{"formula": "Cr1 Cu1 S4 Sn1", "sg": "Imma", "case": "+4.5% shear strain between [100] and [001]", "xc": "DFT-PBEsol", "magnetic moment [μB per atom]": 0.00}
{"formula": "tetragonal La2CoO4", "sg": "I4/mmm", "case": "spins alternating (110) planes", "xc": "DFT-PBE", "magnetic moment [μB per atom]": 0.00}
{"formula": "O8 Ta1 Ti2 V1", "sg": "Cmm2", "xc": "DFT-PBE", "magnetic moment [μB per atom]": 0.17}
{"formula": "Nb1 O4 V1", "sg": "Cmmm", "case": "+2% biaxial strain in the (010) plane, other dimensions held", "xc": "DFT-PBE", "magnetic moment [μB per atom]": 0.32}
{"formula": "Ir2 O8 Ru1 Ta1", "sg": "Cmm2", "xc": "PBE+U", "magnetic moment [μB per atom]": 0.07}
{"formula": "Gd1 Ge2 V2", "sg": "I4/mmm", "case": "on the lattice of GdMn2Ge2", "xc": "DFT-r2SCAN", "magnetic moment [μB per atom]": 1.36}
{"formula": "Co2 Fe1", "sg": "C2/m", "xc": "DFT-PBE", "magnetic moment [μB per atom]": 1.88}
{"formula": "NiBr2 (nickel bromide)", "sg": "R-3m", "xc": "DFT (LDA)", "magnetic moment [μB per atom]": 0.00}
{"formula": "Co1 Mn1 P1", "sg": "P-62m", "measured": "Co1 Mn1 P1 (Pnma): saturation moment per atom 1 μB (approximate)", "xc": "DFT-PBE", "magnetic moment [μB per atom]": 1.01}
{"formula": "NdS", "sg": "Fm-3m", "case": "+1% biaxial strain in the (001) plane", "xc": "DFT-PBE", "magnetic moment [μB per atom]": 1.84}
{"formula": "Fe1 Na1 P2 S7", "sg": "C2", "xc": "LAK", "magnetic moment [μB per atom]": 0.27}
{"formula": "Ba2MnVSb4", "sg": "I-4m2", "case": "-1.5% biaxial strain in the (001) plane", "xc": "DFT-PBEsol", "remark": "not the ground state; doubtful", "magnetic moment [μB per atom]": 0.20}
{"formula": "Fe1 O6 Pb2 Ta1", "sg": "Fm-3m", "case": "+2% biaxial strain in the (111) plane", "xc": "WC", "remark": "doubtful", "magnetic moment [μB per atom]": 0.50}
{"formula": "L10 NiPt", "sg": "P4/mmm", "measured": "NiPt (disordered, Fm-3m): saturation moment per atom 0.25 μB (disordered, vibrating sample magnetometer)", "xc": "AM05", "remark": "doubtful", "magnetic moment [μB per atom]": 0.42}
{"formula": "Cu3Au-type MnNi3", "measured": "saturation moment per atom 1.1 μB (Cu3Au(L1_2) type, ordered, extrapolated to 0 K, highest reported value)", "xc": "DFT-r2SCAN", "magnetic moment [μB per atom]": 1.36}
{"formula": "Co3 Mg2 O5", "sg": "Imm2", "xc": "r2SCAN+rVV10", "magnetic moment [μB per atom]": 0.90}
{"formula": "Co1 Fe1 Ni1 Pd1", "sg": "Pmmm", "case": "+3.6% shear strain between [001] and [100]", "measured": "unstrained Fe0.25Co0.25Ni0.25Pd0.25 (alloy, Fm-3m): saturation moment per atom 1.478 μB (magnetization isotherm at 50 K)", "xc": "DFT-r2SCAN", "magnetic moment [μB per atom]": 1.45}
{"formula": "Cu1 Fe1 Li2 O4", "sg": "I-4m2", "case": "-0.5% uniaxial strain along [001]", "xc": "DFT-PBEsol", "magnetic moment [μB per atom]": 0.47}
{"formula": "O4 Ti1 V1", "case": "two-dimensional structure, -0.75% uniaxial strain in its plane, at right angles to a shortest lattice vector", "xc": "WC", "magnetic moment [μB per atom]": 0.17}
{"formula": "Mn3 O16 P4 V1", "sg": "Pm", "xc": "DFT-r2SCAN", "magnetic moment [μB per atom]": 0.58}
{"formula": "Fe1 Mn1 Pd2", "sg": "P4/mmm", "xc": "WC", "remark": "not the ground state", "magnetic moment [μB per atom]": 1.89}
{"formula": "Fe6CoPt", "sg": "Amm2", "xc": "SCAN", "magnetic moment [μB per atom]": 2.38}
{"formula": "Fe2PtPd", "sg": "Pmm2", "case": "on the lattice of Fe2PtNi", "xc": "PW91", "magnetic moment [μB per atom]": 1.52}
{"formula": "Ba4 Cr3 O12 Ti1", "sg": "Cmmm", "xc": "PBE+U", "magnetic moment [μB per atom]": 0.30}
{"formula": "MgMn2SbBi", "sg": "P3m1", "xc": "optB88-vdW", "magnetic moment [μB per atom]": 0.05}
{"formula": "CrVO4", "sg": "Cmmm", "case": "-3% uniaxial strain along [001]", "xc": "DFT-PBE", "magnetic moment [μB per atom]": 0.50}
{"formula": "alpha-manganese telluride", "case": "-1.5% uniaxial strain along [0001]", "xc": "DFT-r2SCAN", "magnetic moment [μB per atom]": 0.00}
{"formula": "Fe2 Mn1 O3", "sg": "Cmmm", "xc": "PBE+U", "magnetic moment [μB per atom]": 0.00}
{"formula": "ordered VSSe0.5Te0.5", "sg": "P3m1", "case": "on the lattice of Sn2S2SeTe", "xc": "PBE+D3(BJ)", "magnetic moment [μB per atom]": 0.37}
{"formula": "AgCrO2 (silver chromite)", "sg": "P2/m", "xc": "DFT-PBEsol", "magnetic moment [μB per atom]": 0.00}
{"formula": "Fe1 Pd3", "sg": "P4/mmm", "measured": "Fe1 Pd3 (Pm-3m): saturation moment per atom 1.1 μB (magnetic induction)", "xc": "DFT-PBEsol", "remark": "not the ground state", "magnetic moment [μB per atom]": 0.98}
{"formula": "Fe1 Mn1 Ti2", "sg": "P4/mmm", "xc": "DFT-PBEsol", "magnetic moment [μB per atom]": 0.13}